First-principles data

CuInSe2 (space group P-4m2), at 1 GPa
functional: PBEsol
remark: without LO-TO splitting
top optical phonon: 214 cm-1
expt.: CuInSe2 (I-42d) at ambient pressure: highest zone-centre phonon 212 cm⁻¹ (unpolarised far-infrared reflectivity)

hexagonal WC
functional: r²SCAN
remark: without LO-TO splitting
top optical phonon: 619 cm-1

PbGe₂ (space group P3m1)
functional: PET-OMAD-S (machine-learned potential)
remark: without LO-TO splitting
top optical phonon: 265 cm-1

ordered MoS₀.₅SeTe₀.₅ (space group P3m1), (0001) biaxial strain, ε = -1.6%
functional: PBE+D3(BJ)
remark: without LO-TO splitting
top optical phonon: 431 cm-1

ZnGeN₂ (space group R3m), (0001) biaxial strain, ε = +1.6%
functional: PW91
remark: without LO-TO splitting
top optical phonon: 716 cm-1
expt.: unstrained ZnGeN2 (Pna21): highest zone-centre phonon 785.9 cm⁻¹ (single crystal, polarized micro-Raman)

BN (space group F-43m), at 1.5 GPa
functional: r2SCAN+D3(BJ)
remark: without LO-TO splitting
top optical phonon: 1057 cm-1
expt.: BN (zinc blende (cubic), F-43m) at ambient pressure: highest zone-centre phonon 1056 cm⁻¹ (Raman scattering)

LaLuO₃ (space group P3m1)
functional: SevenNet-0+D3(BJ) (machine-learned potential)
remark: without LO-TO splitting
top optical phonon: 521 cm-1

Fe₃TeO₆ (space group R3)
functional: CHGNet 0.3.0 (machine-learned potential)
remark: without LO-TO splitting
top optical phonon: 584 cm-1